Relaxed structures from a DFT study of B on W's site in WS2 (P63/mmc)

They can include metastable forms and reference structures, such as a clean host or a free molecule. Learned potentials proposed many of the starting structures, and made any amorphous part.

A periodic cell (BS76W37, charge -3), relaxed in r2SCAN+rVV10:
114
Lattice="-11.0967 -8.2372 0 -12.6819 5.4914 0 -6.341 0 -12.4942" pbc="T T T"
S -15.769 -7.415 -11.061
S -17.477 -4.455 -11.059
S -23.767 -4.602 -10.959
S -14.278 -4.578 -11.015
S -25.338 -1.854 -11.006
S -22.193 -1.834 -10.967
S -19.048 -1.78 -10.993
S -15.855 -1.795 -11.002
S -12.67 -1.819 -10.953
S -23.779 0.923 -10.973
S -20.628 0.935 -10.957
S -17.442 0.934 -10.967
S -14.247 0.907 -10.963
S -15.822 3.621 -10.995
S -20.619 -4.622 -10.949
S -9.486 -1.774 -10.927
S -11.034 0.912 -10.924
S -19.072 3.678 -10.949
S -18.522 -7.032 -10.344
W -14.262 -6.417 -9.5
W -19.078 -3.607 -9.459
W -15.86 -3.65 -9.497
W -17.421 4.504 -9.458
W -25.362 -3.673 -9.424
W -22.197 -3.663 -9.4
W -12.702 -3.672 -9.426
W -23.789 -0.927 -9.418
W -20.617 -0.897 -9.404
W -17.447 -0.906 -9.426
W -14.282 -0.917 -9.405
W -11.094 -0.913 -9.367
W -22.213 1.846 -9.394
W -19.032 1.834 -9.398
W -15.834 1.824 -9.405
W -12.673 1.81 -9.386
W -7.928 -0.942 -9.3
W -9.535 1.847 -9.298
B -17.704 -6.559 -8.622
S -16.011 -7.289 -8.038
S -17.49 -4.729 -8.037
S -14.312 -4.602 -7.91
S -11.125 -4.588 -7.859
S -15.88 -1.869 -7.874
S -25.408 -1.83 -7.879
S -19.026 -1.82 -7.857
S -17.435 0.908 -7.851
S -15.846 3.659 -7.854
S -20.611 -4.523 -7.829
S -12.708 -1.855 -7.847
S -9.542 -1.861 -7.785
S -22.211 -1.823 -7.849
S -20.622 0.92 -7.84
S -14.273 0.901 -7.836
S -11.132 0.905 -7.781
S -18.982 3.637 -7.828
S -12.692 3.661 -7.845
S -7.994 0.876 -7.611
S -17.435 -6.406 -4.705
S -14.266 -6.406 -4.71
S -11.092 -6.403 -4.706
S -22.191 -3.658 -4.704
S -19.021 -3.66 -4.707
S -15.853 -3.663 -4.711
S -12.679 -3.661 -4.707
S -9.511 -3.661 -4.702
S -20.608 -0.914 -4.704
S -17.437 -0.914 -4.709
S -14.264 -0.915 -4.707
S -11.094 -0.916 -4.702
S -7.924 -0.919 -4.7
S -4.753 -0.912 -4.708
S -19.021 1.832 -4.705
S -15.85 1.834 -4.707
S -12.679 1.833 -4.703
S -9.512 1.834 -4.7
S -14.263 4.579 -4.707
W -12.678 -7.318 -3.147
W -20.608 -4.573 -3.14
W -17.437 -4.576 -3.144
W -14.266 -4.576 -3.146
W -11.097 -4.576 -3.138
W -7.924 -4.575 -3.142
W -22.193 -1.829 -3.138
W -19.022 -1.829 -3.144
W -15.852 -1.831 -3.147
W -12.681 -1.832 -3.142
W -9.51 -1.833 -3.138
W -6.335 -1.83 -3.141
W -17.435 0.917 -3.145
W -14.266 0.916 -3.144
W -11.096 0.915 -3.14
W -7.924 0.916 -3.142
W -4.752 0.916 -3.142
W -15.849 3.665 -3.143
W -12.679 3.664 -3.142
S -14.261 -6.406 -1.58
S -11.097 -6.406 -1.574
S -22.193 -3.659 -1.575
S -19.02 -3.659 -1.579
S -15.85 -3.66 -1.582
S -12.683 -3.662 -1.577
S -9.511 -3.663 -1.574
S -6.337 -3.66 -1.579
S -20.606 -0.915 -1.577
S -17.434 -0.914 -1.583
S -14.268 -0.915 -1.583
S -11.097 -0.916 -1.577
S -7.922 -0.915 -1.579
S -4.751 -0.912 -1.578
S -15.85 1.834 -1.581
S -12.682 1.832 -1.578
S -9.51 1.831 -1.579
S -6.337 1.831 -1.579
S -14.265 4.583 -1.579

A periodic cell (BS76W37, charge -2, atomic moments summing to 0.8 μB), relaxed in r2SCAN+rVV10:
114
Lattice="-11.0967 -8.2372 0 -12.6819 5.4914 0 -6.341 0 -12.4942" pbc="T T T"
S -15.765 -7.413 -11.031
S -23.765 -4.6 -10.955
S -14.29 -4.586 -11.015
S -17.477 -4.452 -11.027
S -25.323 -1.859 -10.996
S -22.196 -1.829 -10.96
S -19.052 -1.781 -10.987
S -15.849 -1.781 -10.994
S -12.664 -1.818 -10.952
S -23.78 0.925 -10.968
S -20.63 0.934 -10.957
S -17.438 0.929 -10.963
S -14.239 0.906 -10.957
S -15.821 3.617 -10.988
S -19.059 3.673 -10.951
S -20.62 -4.61 -10.947
S -9.468 -1.77 -10.918
S -11.018 0.922 -10.913
S -18.464 -6.996 -10.302
W -14.266 -6.449 -9.499
W -15.889 -3.636 -9.496
W -25.359 -3.677 -9.415
W -22.199 -3.66 -9.393
W -12.706 -3.673 -9.425
W -19.09 -3.605 -9.437
W -23.788 -0.914 -9.411
W -20.617 -0.894 -9.399
W -17.445 -0.907 -9.418
W -14.268 -0.919 -9.402
W -11.082 -0.911 -9.367
W -22.209 1.848 -9.389
W -19.031 1.83 -9.398
W -15.831 1.822 -9.401
W -12.664 1.814 -9.382
W -17.422 4.493 -9.44
W -7.894 -0.934 -9.299
W -9.51 1.869 -9.296
B -17.672 -6.542 -8.573
S -15.992 -7.312 -7.994
S -17.499 -4.7 -7.993
S -14.334 -4.615 -7.929
S -11.128 -4.576 -7.85
S -15.875 -1.862 -7.868
S -25.403 -1.834 -7.872
S -20.623 -4.522 -7.814
S -12.695 -1.857 -7.843
S -9.524 -1.85 -7.791
S -22.209 -1.819 -7.843
S -19.028 -1.81 -7.842
S -20.623 0.922 -7.836
S -17.434 0.909 -7.848
S -14.263 0.903 -7.833
S -11.113 0.909 -7.786
S -18.983 3.625 -7.818
S -15.84 3.651 -7.843
S -12.689 3.659 -7.838
S -7.98 0.884 -7.597
S -17.434 -6.406 -4.688
S -14.267 -6.406 -4.693
S -11.094 -6.404 -4.692
S -22.192 -3.659 -4.689
S -19.021 -3.661 -4.692
S -15.852 -3.663 -4.695
S -12.682 -3.662 -4.693
S -9.511 -3.66 -4.689
S -20.608 -0.914 -4.691
S -17.437 -0.914 -4.695
S -14.265 -0.915 -4.694
S -11.095 -0.915 -4.689
S -7.924 -0.918 -4.685
S -4.753 -0.912 -4.691
S -19.022 1.832 -4.691
S -15.85 1.834 -4.693
S -12.68 1.833 -4.69
S -9.513 1.834 -4.685
S -14.264 4.578 -4.691
W -12.679 -7.319 -3.133
W -20.607 -4.573 -3.126
W -17.435 -4.574 -3.129
W -14.266 -4.576 -3.131
W -11.097 -4.575 -3.127
W -7.925 -4.575 -3.129
W -22.192 -1.829 -3.127
W -19.022 -1.829 -3.131
W -15.851 -1.831 -3.134
W -12.681 -1.831 -3.13
W -9.51 -1.831 -3.126
W -6.336 -1.829 -3.127
W -17.435 0.917 -3.132
W -14.266 0.917 -3.131
W -11.096 0.916 -3.127
W -7.924 0.916 -3.129
W -4.752 0.916 -3.127
W -15.849 3.664 -3.129
W -12.68 3.664 -3.127
S -14.261 -6.406 -1.566
S -11.096 -6.405 -1.564
S -22.192 -3.659 -1.564
S -19.021 -3.659 -1.567
S -15.85 -3.659 -1.569
S -12.682 -3.66 -1.567
S -9.511 -3.661 -1.565
S -6.338 -3.661 -1.568
S -20.606 -0.915 -1.567
S -17.435 -0.914 -1.572
S -14.268 -0.914 -1.571
S -11.097 -0.915 -1.566
S -7.923 -0.914 -1.567
S -4.751 -0.914 -1.564
S -15.85 1.833 -1.569
S -12.682 1.832 -1.566
S -9.51 1.831 -1.567
S -6.338 1.832 -1.567
S -14.264 4.582 -1.566

A periodic cell (BS36W17, atomic moments summing to 0.8 μB), relaxed in r2SCAN+rVV10 with forces of up to 0.24 eV/Å left:
54
Lattice="9.5115 0 0 4.7557 8.2372 0 0 0 12.4942" pbc="T T T"
S 1.674 0.798 1.481
S 3.122 3.599 1.523
S 9.476 3.745 1.525
S 7.908 6.378 1.542
S 4.873 0.874 1.564
S 6.363 3.591 1.595
S 4.719 6.325 1.552
S 11.132 6.445 1.553
S 8.353 1.113 1.986
W 3.171 1.724 3.01
W 4.714 4.48 3.11
W 7.917 4.59 3.137
W 11.004 4.575 3.064
W 6.284 7.234 3.091
W 9.511 7.289 3.108
W 6.355 1.804 3.197
W 12.699 7.221 3.192
B 9.307 0.816 3.585
S 1.415 0.927 4.521
S 3.067 3.554 4.589
S 4.703 0.867 4.672
S 6.322 3.629 4.702
S 9.461 3.712 4.651
S 4.754 6.255 4.718
S 11.063 6.345 4.691
S 7.883 6.43 4.673
S 7.908 0.797 4.835
S 3.17 1.843 7.826
S 6.341 1.843 7.826
S 9.516 1.847 7.826
S 4.754 4.586 7.829
S 7.928 4.591 7.824
S 11.097 4.589 7.826
S 6.34 7.336 7.827
S 9.513 7.335 7.827
S 12.685 7.329 7.83
W 1.59 0.933 9.389
W 4.761 0.932 9.386
W 7.935 0.933 9.382
W 3.173 3.677 9.388
W 6.348 3.678 9.386
W 9.516 3.68 9.386
W 4.761 6.422 9.389
W 7.93 6.424 9.386
W 11.102 6.423 9.388
S 3.172 1.841 10.947
S 6.347 1.842 10.944
S 9.511 1.845 10.945
S 4.757 4.585 10.946
S 7.927 4.59 10.944
S 11.095 4.59 10.947
S 6.341 7.335 10.945
S 9.512 7.335 10.945
S 12.684 7.339 10.947

A periodic cell (BS36W17, charge -2, atomic moments summing to 0.8 μB), relaxed in r2SCAN+rVV10 with forces of up to 0.21 eV/Å left:
54
Lattice="9.5115 0 0 4.7557 8.2372 0 0 0 12.4942" pbc="T T T"
S 7.93 0.961 1.429
S 4.783 0.935 1.522
S 6.349 3.748 1.534
S 4.828 6.409 1.535
S 11.126 6.406 1.546
S 1.668 0.903 1.607
S 3.159 3.66 1.615
S 8.007 6.4 1.569
S 9.564 3.501 1.757
B 8.646 2.17 2.694
W 6.352 1.875 3.045
W 12.754 7.333 3.041
W 3.242 1.794 3.143
W 4.77 4.598 3.119
W 6.408 7.319 3.103
W 9.577 7.36 3.118
W 7.957 4.61 3.153
W 11.126 4.639 3.199
S 8.369 1.171 4.266
S 4.799 6.455 4.647
S 1.698 0.879 4.677
S 4.882 0.942 4.691
S 3.203 3.659 4.691
S 6.374 3.684 4.666
S 7.988 6.445 4.67
S 11.203 6.527 4.68
S 9.551 3.825 4.774
S 3.179 1.826 7.784
S 6.352 1.828 7.791
S 9.52 1.827 7.786
S 4.763 4.575 7.788
S 7.935 4.574 7.785
S 11.106 4.575 7.783
S 6.349 7.32 7.785
S 9.522 7.321 7.788
S 12.692 7.322 7.793
W 1.602 0.916 9.346
W 3.183 3.661 9.35
W 9.527 3.664 9.344
W 7.94 6.409 9.348
W 11.111 6.407 9.35
W 4.768 0.92 9.35
W 7.942 0.921 9.354
W 6.355 3.665 9.35
W 4.773 6.41 9.351
S 3.176 1.825 10.914
S 6.348 1.831 10.911
S 9.526 1.83 10.909
S 4.763 4.573 10.911
S 7.937 4.573 10.909
S 11.103 4.572 10.909
S 6.354 7.322 10.913
S 9.52 7.319 10.91
S 12.691 7.319 10.912

A periodic cell (BS36W17, charge +1), relaxed in HSE06:
54
Lattice="9.5115 0 0 4.7557 8.2372 0 0 0 12.4942" pbc="T T T"
S 1.65 0.835 1.477
S 4.86 0.927 1.543
S 6.349 3.617 1.517
S 3.15 3.651 1.464
S 9.479 3.775 1.474
S 4.72 6.437 1.515
S 7.957 6.425 1.468
S 11.152 6.499 1.533
S 8.52 1.257 2.237
W 3.156 1.787 2.979
W 4.731 4.562 3.036
W 7.896 4.609 3.013
W 11.05 4.589 2.974
W 6.356 7.276 3.006
W 9.523 7.33 3.066
W 6.33 1.86 3.168
W 12.694 7.296 3.157
B 9.272 1.681 3.974
S 1.448 0.899 4.514
S 9.434 3.547 4.509
S 3.096 3.624 4.517
S 4.682 0.916 4.625
S 6.306 3.698 4.622
S 11.057 6.346 4.627
S 4.763 6.362 4.616
S 7.923 6.407 4.596
S 7.831 0.857 4.888
S 3.176 1.834 7.824
S 6.34 1.837 7.828
S 9.517 1.835 7.823
S 4.76 4.577 7.827
S 7.931 4.58 7.824
S 11.101 4.576 7.822
S 6.346 7.322 7.825
S 9.514 7.325 7.825
S 12.69 7.319 7.827
W 1.595 0.922 9.371
W 4.764 0.923 9.373
W 7.936 0.923 9.366
W 3.179 3.668 9.374
W 6.351 3.67 9.375
W 9.52 3.669 9.372
W 4.766 6.414 9.376
W 7.935 6.414 9.374
W 11.106 6.413 9.371
S 3.172 1.831 10.92
S 6.35 1.832 10.918
S 9.513 1.832 10.916
S 4.759 4.579 10.92
S 7.933 4.58 10.92
S 11.099 4.581 10.918
S 6.347 7.329 10.92
S 9.518 7.325 10.916
S 12.684 7.329 10.916

A periodic cell (BS36W17, charge -1), relaxed in HSE06:
54
Lattice="9.5115 0 0 4.7557 8.2372 0 0 0 12.4942" pbc="T T T"
S 1.662 0.876 1.48
S 4.896 0.977 1.521
S 3.122 3.68 1.453
S 6.335 3.686 1.501
S 9.477 3.819 1.477
S 4.734 6.451 1.499
S 7.945 6.464 1.477
S 11.179 6.565 1.52
S 8.572 1.333 2.213
W 3.178 1.797 2.964
W 4.704 4.587 3.026
W 7.856 4.648 3.029
W 11.032 4.662 2.964
W 6.327 7.285 3.03
W 9.537 7.38 3.043
W 6.384 1.935 3.138
W 12.758 7.367 3.137
B 9.326 1.762 3.941
S 1.469 0.944 4.496
S 3.071 3.65 4.495
S 9.444 3.609 4.497
S 4.733 0.966 4.6
S 6.288 3.757 4.614
S 4.772 6.375 4.616
S 11.09 6.426 4.599
S 7.936 6.458 4.589
S 7.894 0.934 4.858
S 3.174 1.831 7.791
S 6.341 1.835 7.792
S 9.52 1.834 7.791
S 4.756 4.574 7.792
S 7.931 4.577 7.791
S 11.1 4.575 7.79
S 6.347 7.322 7.791
S 9.516 7.323 7.791
S 12.688 7.318 7.791
W 1.594 0.919 9.342
W 4.764 0.92 9.341
W 7.936 0.92 9.332
W 3.177 3.664 9.342
W 6.35 3.666 9.341
W 9.519 3.666 9.342
W 4.765 6.411 9.34
W 7.935 6.411 9.341
W 11.106 6.411 9.339
S 3.175 1.828 10.892
S 6.35 1.829 10.887
S 9.512 1.828 10.889
S 4.759 4.576 10.889
S 7.931 4.576 10.889
S 11.099 4.578 10.89
S 6.345 7.323 10.89
S 9.519 7.323 10.889
S 12.687 7.327 10.885

A periodic cell (BS36W17, charge -2, net moment 1 μB), relaxed in HSE06 with forces of up to 0.13 eV/Å left:
54
Lattice="9.5115 0 0 4.7557 8.2372 0 0 0 12.4942" pbc="T T T"
S 1.665 0.835 1.472
S 4.865 0.923 1.53
S 3.13 3.642 1.49
S 6.326 3.631 1.532
S 9.479 3.779 1.469
S 4.718 6.407 1.531
S 7.951 6.425 1.498
S 11.152 6.503 1.533
S 8.481 1.237 2.172
W 3.183 1.777 3.002
W 7.868 4.607 3.034
W 11.052 4.612 3.001
W 6.334 7.253 3.035
W 4.714 4.552 3.058
W 9.523 7.332 3.072
W 6.337 1.866 3.168
W 12.71 7.3 3.167
B 9.271 1.69 3.895
S 1.438 0.922 4.468
S 9.445 3.528 4.471
S 3.093 3.621 4.547
S 4.709 0.913 4.649
S 6.305 3.714 4.633
S 4.779 6.349 4.634
S 7.921 6.408 4.605
S 11.068 6.369 4.645
S 7.868 0.878 4.865
S 3.173 1.833 7.818
S 6.343 1.836 7.817
S 9.52 1.837 7.818
S 4.758 4.577 7.818
S 7.933 4.58 7.819
S 11.099 4.576 7.819
S 6.348 7.326 7.819
S 9.515 7.325 7.818
S 12.688 7.321 7.816
W 1.594 0.922 9.372
W 4.763 0.923 9.368
W 7.937 0.922 9.361
W 3.178 3.665 9.371
W 6.35 3.669 9.369
W 9.52 3.668 9.374
W 4.766 6.413 9.368
W 7.935 6.414 9.372
W 11.106 6.413 9.368
S 3.175 1.83 10.925
S 6.349 1.832 10.916
S 9.513 1.831 10.921
S 4.76 4.579 10.921
S 7.931 4.579 10.923
S 11.1 4.58 10.924
S 6.345 7.327 10.924
S 9.519 7.327 10.921
S 12.687 7.328 10.916

A periodic cell (BS36W17, charge -3), relaxed in HSE06:
54
Lattice="9.5115 0 0 4.7557 8.2372 0 0 0 12.4942" pbc="T T T"
S 1.669 0.847 1.448
S 9.492 3.775 1.447
S 4.845 0.923 1.523
S 6.331 3.629 1.539
S 3.15 3.652 1.503
S 4.718 6.414 1.54
S 7.963 6.432 1.507
S 11.142 6.488 1.529
S 8.416 1.199 2.136
W 3.191 1.808 3.014
W 7.885 4.606 3.022
W 11.083 4.601 3.012
W 6.341 7.267 3.024
W 4.73 4.561 3.067
W 9.521 7.332 3.082
W 6.309 1.85 3.177
W 12.683 7.285 3.178
B 9.24 1.673 3.845
S 1.418 0.948 4.436
S 9.459 3.499 4.438
S 3.125 3.638 4.579
S 6.326 3.717 4.629
S 4.793 6.365 4.631
S 7.919 6.405 4.601
S 4.698 0.914 4.669
S 11.063 6.36 4.661
S 7.86 0.876 4.855
S 3.173 1.833 7.82
S 6.343 1.836 7.82
S 9.521 1.837 7.822
S 4.759 4.577 7.819
S 7.935 4.581 7.822
S 11.098 4.576 7.821
S 6.348 7.328 7.82
S 9.515 7.327 7.821
S 12.689 7.322 7.819
W 1.595 0.923 9.377
W 4.763 0.924 9.372
W 7.938 0.922 9.365
W 3.178 3.666 9.371
W 6.35 3.669 9.37
W 9.52 3.668 9.379
W 4.767 6.412 9.37
W 7.934 6.415 9.374
W 11.107 6.412 9.37
S 3.177 1.832 10.929
S 6.35 1.832 10.921
S 9.513 1.831 10.928
S 4.763 4.579 10.924
S 7.93 4.58 10.927
S 11.101 4.581 10.928
S 6.345 7.326 10.928
S 9.519 7.326 10.925
S 12.689 7.327 10.92

A periodic cell (BS36W17, charge -1, net moment 2 μB), relaxed in HSE06 with forces of up to 0.12 eV/Å left:
54
Lattice="9.5115 0 0 4.7557 8.2372 0 0 0 12.4942" pbc="T T T"
S 1.67 0.889 1.453
S 4.863 0.97 1.524
S 3.163 3.704 1.471
S 6.351 3.673 1.516
S 9.493 3.813 1.456
S 4.729 6.474 1.517
S 7.974 6.476 1.471
S 11.157 6.538 1.522
S 8.481 1.28 2.169
W 3.185 1.85 2.986
W 4.742 4.61 3.042
W 11.08 4.64 2.987
W 7.9 4.66 3.01
W 6.364 7.318 3.007
W 9.531 7.376 3.06
W 6.333 1.903 3.16
W 12.7 7.34 3.159
B 9.265 1.729 3.899
S 1.444 0.974 4.456
S 9.455 3.575 4.467
S 3.126 3.68 4.537
S 4.702 0.96 4.629
S 6.33 3.758 4.614
S 4.795 6.414 4.613
S 11.068 6.4 4.629
S 7.933 6.457 4.591
S 7.854 0.914 4.858
S 3.174 1.831 7.79
S 6.342 1.835 7.79
S 9.521 1.834 7.789
S 4.759 4.576 7.79
S 7.933 4.577 7.79
S 11.101 4.574 7.789
S 6.348 7.324 7.79
S 9.515 7.324 7.79
S 12.689 7.318 7.788
W 1.595 0.92 9.342
W 4.764 0.921 9.34
W 7.937 0.921 9.331
W 3.179 3.665 9.34
W 6.351 3.667 9.339
W 9.521 3.666 9.342
W 4.767 6.411 9.339
W 7.936 6.411 9.341
W 11.106 6.41 9.337
S 3.175 1.83 10.893
S 6.351 1.83 10.885
S 9.513 1.829 10.889
S 4.762 4.577 10.889
S 7.932 4.577 10.89
S 11.101 4.578 10.89
S 6.347 7.325 10.891
S 9.52 7.323 10.887
S 12.687 7.326 10.883

A periodic cell (BS36W17, net moment 3 μB), relaxed in HSE06 with forces of up to 0.11 eV/Å left:
54
Lattice="9.5115 0 0 4.7557 8.2372 0 0 0 12.4942" pbc="T T T"
S 1.679 0.843 1.464
S 4.858 0.916 1.531
S 3.145 3.649 1.492
S 6.349 3.619 1.548
S 9.495 3.789 1.462
S 4.72 6.433 1.548
S 7.972 6.438 1.482
S 11.147 6.5 1.532
S 8.434 1.21 2.154
W 3.188 1.788 3.005
W 7.904 4.63 3.015
W 11.068 4.611 3.004
W 6.372 7.275 3.015
W 4.729 4.559 3.064
W 9.526 7.332 3.08
W 6.305 1.827 3.19
W 12.659 7.293 3.19
B 9.233 1.671 3.904
S 1.425 0.934 4.479
S 9.448 3.519 4.483
S 3.105 3.626 4.553
S 6.331 3.705 4.624
S 4.787 6.374 4.624
S 7.923 6.409 4.612
S 4.683 0.902 4.667
S 11.047 6.35 4.665
S 7.834 0.861 4.884
S 3.174 1.833 7.818
S 6.342 1.837 7.82
S 9.52 1.836 7.818
S 4.76 4.579 7.818
S 7.933 4.58 7.817
S 11.101 4.577 7.818
S 6.347 7.326 7.818
S 9.516 7.325 7.818
S 12.689 7.319 7.82
W 1.595 0.923 9.369
W 4.765 0.924 9.366
W 7.937 0.923 9.36
W 3.179 3.668 9.367
W 6.351 3.67 9.366
W 9.521 3.668 9.368
W 4.767 6.414 9.367
W 7.935 6.414 9.366
W 11.107 6.413 9.365
S 3.176 1.833 10.916
S 6.35 1.832 10.913
S 9.513 1.832 10.915
S 4.762 4.579 10.914
S 7.931 4.58 10.915
S 11.101 4.58 10.915
S 6.346 7.325 10.915
S 9.518 7.325 10.912
S 12.687 7.329 10.912

A periodic cell (BS36W17, net moment 1 μB), relaxed in HSE06 with forces of up to 0.25 eV/Å left:
54
Lattice="9.5115 0 0 4.7557 8.2372 0 0 0 12.4942" pbc="T T T"
S 1.666 0.825 1.486
S 3.137 3.647 1.474
S 6.333 3.629 1.528
S 9.473 3.785 1.486
S 4.721 6.417 1.528
S 7.95 6.423 1.485
S 11.16 6.508 1.55
S 4.874 0.926 1.555
S 8.508 1.253 2.211
W 3.158 1.77 2.983
W 7.874 4.609 3.034
W 11.034 4.598 2.982
W 6.341 7.258 3.034
W 4.716 4.552 3.052
W 9.52 7.328 3.072
W 6.35 1.873 3.17
W 12.719 7.305 3.169
B 9.278 1.694 3.955
S 1.448 0.9 4.511
S 3.081 3.614 4.521
S 9.432 3.551 4.511
S 4.697 0.916 4.624
S 6.299 3.707 4.636
S 4.772 6.348 4.636
S 7.923 6.407 4.609
S 11.064 6.357 4.628
S 7.861 0.873 4.89
S 3.174 1.833 7.816
S 6.341 1.837 7.817
S 9.52 1.836 7.816
S 4.757 4.577 7.818
S 7.932 4.579 7.816
S 11.101 4.577 7.816
S 6.346 7.324 7.816
S 9.516 7.325 7.816
S 12.688 7.319 7.818
W 1.594 0.922 9.365
W 4.764 0.923 9.365
W 7.936 0.923 9.357
W 3.177 3.667 9.367
W 6.351 3.669 9.365
W 9.52 3.668 9.365
W 4.766 6.413 9.366
W 7.936 6.414 9.365
W 11.106 6.413 9.364
S 3.175 1.83 10.915
S 6.349 1.831 10.91
S 9.513 1.831 10.911
S 4.759 4.578 10.912
S 7.931 4.579 10.912
S 11.099 4.581 10.914
S 6.346 7.326 10.913
S 9.518 7.326 10.912
S 12.686 7.329 10.91

A periodic cell (BS36W17, charge +1), relaxed in DD-RSH-CAM:
54
Lattice="9.5115 0 0 4.7557 8.2372 0 0 0 12.4942" pbc="T T T"
S 1.648 0.835 1.473
S 4.86 0.928 1.543
S 6.349 3.618 1.515
S 3.151 3.652 1.461
S 9.477 3.774 1.47
S 4.721 6.436 1.512
S 7.957 6.425 1.468
S 11.153 6.498 1.532
S 8.523 1.258 2.239
W 3.153 1.79 2.98
W 4.731 4.562 3.037
W 7.895 4.606 3.014
W 11.052 4.586 2.975
W 6.352 7.276 3.007
W 9.524 7.331 3.066
W 6.332 1.863 3.169
W 12.698 7.297 3.156
B 9.273 1.681 3.975
S 1.448 0.898 4.518
S 9.434 3.547 4.513
S 3.097 3.625 4.522
S 4.683 0.917 4.627
S 6.306 3.699 4.627
S 11.059 6.346 4.629
S 4.764 6.361 4.621
S 7.923 6.407 4.597
S 7.833 0.858 4.891
S 3.176 1.833 7.821
S 6.34 1.837 7.825
S 9.517 1.835 7.82
S 4.759 4.577 7.824
S 7.931 4.579 7.821
S 11.1 4.575 7.819
S 6.346 7.321 7.822
S 9.514 7.324 7.822
S 12.69 7.319 7.824
W 1.595 0.922 9.37
W 4.764 0.923 9.373
W 7.937 0.924 9.366
W 3.179 3.668 9.373
W 6.351 3.67 9.374
W 9.52 3.669 9.371
W 4.766 6.414 9.376
W 7.935 6.413 9.373
W 11.106 6.413 9.37
S 3.172 1.83 10.921
S 6.349 1.832 10.919
S 9.513 1.832 10.918
S 4.758 4.579 10.921
S 7.932 4.579 10.921
S 11.098 4.581 10.919
S 6.346 7.329 10.921
S 9.517 7.324 10.918
S 12.683 7.328 10.917

A periodic cell (BS36W17, charge -1), relaxed in DD-RSH-CAM:
54
Lattice="9.5115 0 0 4.7557 8.2372 0 0 0 12.4942" pbc="T T T"
S 1.659 0.876 1.477
S 4.895 0.978 1.521
S 3.124 3.681 1.45
S 6.336 3.687 1.499
S 9.476 3.817 1.474
S 4.735 6.452 1.498
S 7.944 6.464 1.476
S 11.179 6.563 1.52
S 8.575 1.335 2.215
W 3.175 1.801 2.966
W 4.705 4.588 3.027
W 7.858 4.648 3.029
W 11.034 4.657 2.965
W 6.328 7.288 3.03
W 9.536 7.379 3.042
W 6.384 1.935 3.138
W 12.757 7.367 3.137
B 9.326 1.763 3.944
S 1.47 0.945 4.5
S 9.445 3.609 4.502
S 3.073 3.652 4.5
S 4.732 0.966 4.602
S 6.289 3.757 4.616
S 4.773 6.376 4.618
S 11.09 6.425 4.601
S 7.936 6.458 4.591
S 7.895 0.934 4.861
S 3.174 1.83 7.788
S 6.34 1.834 7.789
S 9.52 1.833 7.788
S 4.756 4.574 7.789
S 7.931 4.577 7.787
S 11.1 4.574 7.787
S 6.346 7.321 7.788
S 9.515 7.322 7.787
S 12.688 7.317 7.787
W 1.594 0.919 9.341
W 4.764 0.92 9.34
W 7.936 0.92 9.332
W 3.177 3.664 9.341
W 6.35 3.666 9.34
W 9.519 3.666 9.341
W 4.765 6.41 9.34
W 7.935 6.411 9.341
W 11.106 6.411 9.338
S 3.175 1.827 10.893
S 6.35 1.829 10.889
S 9.512 1.828 10.891
S 4.759 4.576 10.89
S 7.931 4.576 10.891
S 11.098 4.578 10.892
S 6.345 7.323 10.892
S 9.518 7.323 10.891
S 12.686 7.326 10.887

A periodic cell (BS36W17, charge -2, net moment 1 μB), relaxed in DD-RSH-CAM:
54
Lattice="9.5115 0 0 4.7557 8.2372 0 0 0 12.4942" pbc="T T T"
S 1.667 0.837 1.47
S 4.867 0.924 1.532
S 3.13 3.642 1.492
S 6.327 3.632 1.533
S 9.482 3.78 1.467
S 4.719 6.409 1.532
S 7.949 6.424 1.503
S 11.154 6.505 1.535
S 8.481 1.238 2.174
W 3.182 1.776 3.004
W 7.866 4.602 3.038
W 11.051 4.612 3.003
W 6.329 7.254 3.039
W 4.713 4.551 3.061
W 9.523 7.332 3.076
W 6.34 1.867 3.172
W 12.713 7.301 3.173
B 9.273 1.692 3.896
S 1.435 0.923 4.478
S 9.444 3.526 4.48
S 3.092 3.62 4.551
S 6.303 3.713 4.637
S 4.779 6.348 4.639
S 7.92 6.407 4.609
S 11.069 6.369 4.649
S 4.71 0.914 4.653
S 7.875 0.882 4.871
S 3.172 1.832 7.813
S 6.342 1.836 7.814
S 9.52 1.837 7.814
S 4.757 4.577 7.813
S 7.933 4.579 7.814
S 11.098 4.576 7.814
S 6.347 7.326 7.814
S 9.515 7.325 7.813
S 12.688 7.32 7.813
W 1.594 0.922 9.369
W 4.763 0.923 9.366
W 7.937 0.923 9.359
W 3.177 3.666 9.366
W 6.35 3.669 9.366
W 9.519 3.668 9.371
W 4.765 6.413 9.365
W 7.934 6.413 9.367
W 11.105 6.413 9.365
S 3.175 1.831 10.922
S 6.349 1.831 10.916
S 9.513 1.831 10.922
S 4.76 4.578 10.918
S 7.93 4.578 10.92
S 11.1 4.58 10.921
S 6.345 7.325 10.921
S 9.518 7.326 10.919
S 12.687 7.328 10.916

A periodic cell (BS36W17, charge -3), relaxed in DD-RSH-CAM:
54
Lattice="9.5115 0 0 4.7557 8.2372 0 0 0 12.4942" pbc="T T T"
S 1.668 0.848 1.447
S 9.492 3.774 1.446
S 4.845 0.923 1.522
S 6.332 3.629 1.538
S 3.148 3.651 1.503
S 4.718 6.415 1.54
S 7.964 6.433 1.507
S 11.142 6.489 1.528
S 8.42 1.202 2.137
W 3.191 1.806 3.016
W 7.887 4.606 3.023
W 11.081 4.603 3.014
W 6.343 7.268 3.025
W 4.729 4.561 3.068
W 9.521 7.333 3.083
W 6.31 1.849 3.178
W 12.683 7.286 3.18
B 9.241 1.673 3.847
S 1.419 0.947 4.44
S 9.459 3.499 4.442
S 3.124 3.638 4.581
S 6.327 3.717 4.631
S 4.793 6.366 4.634
S 7.919 6.405 4.604
S 4.699 0.915 4.673
S 11.063 6.361 4.665
S 7.862 0.877 4.858
S 3.173 1.833 7.816
S 6.343 1.836 7.816
S 9.521 1.837 7.818
S 4.758 4.577 7.814
S 7.935 4.58 7.818
S 11.098 4.576 7.817
S 6.347 7.328 7.816
S 9.515 7.326 7.816
S 12.689 7.321 7.815
W 1.595 0.923 9.376
W 4.763 0.924 9.37
W 7.938 0.922 9.364
W 3.178 3.665 9.37
W 6.35 3.669 9.369
W 9.52 3.668 9.378
W 4.766 6.412 9.369
W 7.933 6.415 9.373
W 11.106 6.412 9.368
S 3.177 1.832 10.931
S 6.35 1.832 10.922
S 9.513 1.831 10.93
S 4.762 4.578 10.926
S 7.929 4.58 10.928
S 11.1 4.581 10.929
S 6.344 7.326 10.93
S 9.519 7.326 10.926
S 12.689 7.326 10.921
